Crystal & Symmetry & System & experiment & Method & Cell volume per atom [Å^3/atom] \\
\hline
tetragonal SrAuAl$_2$Ge & I4mm & at 1.5 GPa & - & mBEEF & 20 \\
rhombohedral SrLu$_2$HfO$_6$ & R$\bar{3}$ & +1% biaxial strain in the (0001) plane & - & r²SCAN & 15 \\
Li2S & P63/mmc & - & Li2S (Fm-3m): volume = 15.62 Å³/atom (diffraction) & GGA-PBEsol & 15 \\
orthorhombic Cd$_3$CaO$_4$ & Cmmm & -0.5% biaxial strain in the (001) plane & - & GGA-PBEsol & 13 \\